Calculations on Sr<sub>3</sub>ZnMg<sub>3</sub>Si<sub>2</sub> (P-62m) (at the lattice parameters of Sr<sub>3</sub>ZnAl<sub>3</sub>Si<sub>2</sub>) with HISS yield a DOS near E<sub>F</sub> (about ±0.2 eV) of 0.520 states/eV per atom.
Calculations on Be2Zn2STe3 (Pmm2) with DFT-HSE06 yield a theoretical minimum direct energy gap of 2.330 eV.
Calculations on GeSi4C5 (I-4m2) with PET-OMAD-S (machine-learned potential) yield a cell volume per atom of 10.6 Å^3/atom.
With DFT-r2SCAN, we obtain for InAl3PSb3 (R3m) a hole effective mass m<sub>h</sub>* harmonically averaged over directions of 0.197 m₀.
Calculations on Cd<sub>5</sub>STe<sub>4</sub> (I-4) with DFT-HSE06 yield a theoretical minimum direct energy gap of 1.522 eV.
Calculations on Ga5P4Sb (I-4) (on the lattice of In5P4Sb) with DFT-HSE06 yield a theoretical minimum direct energy gap of 0.324 eV.
Calculations on MgSc2O (R3m) with mBEEF (remark: doubtful: it includes the strain energy of another functional's geometry) yield a formation energy per atom of -1.50 eV per atom.
As measured, unstrained Au (Fm-3m) has a plasma energy of 9.03 eV, a plasma energy of 9.03 eV (by Drude fit to optical constants) and a plasma energy of 9.1 eV (Drude plasma energy). Calculations on Au (Fm-3m) (+3% isotropic strain within the (111) plane) with DFT (LDA) yield a DOS near E<sub>F</sub> (about ±0.2 eV) of 0.283 states/eV per atom, an avg. Fermi velocity v<sub>F</sub> of 13.47 10⁵ m/s, a directionally averaged bare plasma frequency of 8.926 eV, a bare in-plane plasma frequency ω<sub>p</sub>,ab of 8.870 eV, an unscreened plasma frequency along c of 9.037 eV and a direction-averaged resistivity scaling figure of merit (ρ<sub>0λ</sub>) of 8.420 10⁻¹⁶ Ω m².
With DFT-PBEsol, we obtain for In<sub>2</sub>AlGaS<sub>4</sub> (Cm) (-0.5% isotropic strain within the (010) plane) (remark: without LO-TO splitting) a highest phonon wavenumber at q = 0 (without LO–TO splitting) of 468 cm⁻¹.
Calculations on Sc<sub>4</sub>Au<sub>3</sub>In (R-3m) (+2% isotropic strain within the (10-10) plane) with PET-OMat-S (machine-learned potential) yield a wavenumber of the lowest-lying optical phonon at the Brillouin zone centre (negative if imaginary) of 10.84 cm⁻¹.
With PET-OMat-S (machine-learned potential), we obtain for La2ZnO4 (I4/mmm) an elastic tensor component C<sub>44</sub> of 32.60 GPa, an isotropic Poisson ratio (VRH) of 0.321, a longitudinal wave velocity of the polycrystalline aggregate of 5.380 km/s, a transverse sound velocity v<sub>t</sub> of the polycrystalline aggregate of 2.762 km/s and a Debye temperature (elastic) of 374.3 K.
With DFT-PBEsol, we obtain for PdTeSe (P21/m) a λ<sub>ep</sub> of 0.453 and an average distance an electron travels between collisions at 300 K of 7.350 nm.
With MACE-MPA-0 (machine-learned potential), we obtain for Sn<sub>3</sub>Pb<sub>3</sub>Si<sub>4</sub>Ge<sub>2</sub> (Cm) a VRH shear modulus G of 14.37 GPa, a Hill-averaged Young's modulus of 38.73 GPa, a highest Gamma-point phonon wavenumber of the calculated cell of 284.4 cm⁻¹, an E<sub>mix</sub> (ref. Sn<sub>3</sub>Si<sub>2</sub>Ge and Pb<sub>3</sub>Si<sub>2</sub>Ge, both Imm2) of 16.46 meV per atom, an isotropic Poisson ratio (VRH) of 0.348 and a longitudinal wave velocity of the polycrystalline aggregate of 3.237 km/s.
Calculations on MoCu3Al2 (P4/mmm) with BEEF-vdW yield a bulk modulus K of 142 GPa.
Calculations on MgYSn2 (P4/mmm) with MACE-MPA-0 (machine-learned potential) yield a wavenumber of the lowest-lying optical phonon at the Brillouin zone centre (negative if imaginary) of 76.26 cm⁻¹.
Calculations on ZrNiCuAl (P-6m2) with SevenNet-l3i5 (machine-learned potential) yield a VRH shear modulus G of 44.18 GPa, a Hill-averaged Young's modulus of 119.1 GPa, an elastic tensor component C<sub>11</sub> of 189.5 GPa, an elastic tensor component C<sub>12</sub> of 108.8 GPa, an elastic tensor component C<sub>13</sub> of 95.50 GPa and an elastic tensor component C<sub>33</sub> of 191.2 GPa.
Calculations on InGa<sub>2</sub>P<sub>3</sub> (C222<sub>1</sub>) with DFT-HSE06 yield a theoretical minimum direct energy gap of 2.123 eV.
Calculations on Ac2NTeI (C2/m) with mBEEF (remark: doubtful: it includes the strain energy of another functional's geometry) yield a formation energy per atom of -1.72 eV per atom.
Calculations on RhNbO<sub>4</sub> (I4<sub>1</sub>md) with PET-MAD-S 1.6 (machine-learned potential) yield a cell volume per atom of 11.2 Å^3/atom.
Calculations on HfTiGe4 (Amm2) (+2.4% biaxial strain in the (001) plane) with DFT-HSE06 yield a theoretical bandgap of 0.00 eV.
When unstrained CuInS2 (chalcopyrite, I-42d) is measured, the thermal conductivity is 0.037 W/(cm K). With DFT-r2SCAN, we obtain for chalcopyrite CuInS2 (I-42d) (-1.5% biaxial strain in the (001) plane) a wavenumber of the lowest-lying optical phonon at the Brillouin zone centre (negative if imaginary) of 71.67 cm⁻¹, an average lattice thermal conductivity at 300 K of 9.633 W/(m K), an in-plane (⊥ c) lattice thermal conductivity at 300 K of 9.309 W/(m K), a κ<sub>L</sub>,c(300 K) of 10.28 W/(m K) and an isotopically pure lattice thermal conductivity κ<sub>pure</sub> at 300 K, averaged over x, y and z of 9.674 W/(m K).
When unstrained CuGaS2 (I-42d) is measured, the band gap is 2.33 eV. Calculations on chalcopyrite CuGaS<sub>2</sub> (uniaxially strained by -3% along [110]) with HISS+SOC yield a theoretical bandgap of 2.93 eV.
With DFT-r2SCAN, we obtain for InAl<sub>2</sub>NAs<sub>2</sub> (Cm) (at 4 GPa) a cell volume per atom of 18.6 Å^3/atom.
Calculations on LaPdZn<sub>2</sub>Al (Imm2) with AM05 yield a theoretical bandgap of 0.00 eV.
Calculations on ZrCuAl<sub>5</sub> (P4/mmm) with PBEsol+SOC yield a DOS near E<sub>F</sub> (about ±0.2 eV) of 0.523 states/eV per atom.
Calculations on AuAg4Sn (Pm) with DFT-PBEsol yield an a of 3.029 Å, a lattice parameter b of 4.715 Å, a lattice parameter c of 7.624 Å, a volumetric mass density of 11.62 g/cm3, an avg. NN distance r<sub>NN</sub> of 2.868 Å and a mean interatomic distance between tin and its 12 nearest neighbouring atoms of 2.953 Å.
With DFT-PBEsol, we obtain for Tl<sub>2</sub>In<sub>3</sub>P<sub>3</sub>S<sub>3</sub> (Pm) (remark: without LO-TO splitting) a highest phonon wavenumber at q = 0 (without LO–TO splitting) of 345 cm⁻¹.
With DFT-PBEsol, we obtain for Mg<sub>2</sub>AsH (R-3m) a static k value of 12.3.
Calculations on Ir4Ru (I4/m) with PBEsol+SOC yield a DOS near E<sub>F</sub> (about ±0.4 eV) of 0.933 states/eV per atom.
With MACE-MPA-0 (machine-learned potential), we obtain for La2CoGaSb (P4/mmm) an elastic tensor component C<sub>44</sub> of 27.22 GPa, an isotropic Poisson ratio (VRH) of 0.305, a longitudinal wave velocity of the polycrystalline aggregate of 3.600 km/s, a transverse sound velocity v<sub>t</sub> of the polycrystalline aggregate of 1.908 km/s and a Debye temperature (elastic) of 213.3 K.
Calculations on Zn<sub>4</sub>SSe<sub>3</sub> (R3m) with PET-MAD-S 1.6 (machine-learned potential) yield a cell volume per atom of 21.9 Å^3/atom.
With DFT-r2SCAN, we obtain for LaIrH<sub>6</sub> (R-3m) (+2.4% isotropic strain within the (11-20) plane) a wavenumber of the lowest-lying optical phonon at the Brillouin zone centre (negative if imaginary) of 58.97 cm⁻¹, a relative permittivity ε<sub>r</sub> (electronic contribution, averaged over directions) of 6.021 and a zero-frequency electronic refractive index (directional average) of 2.454.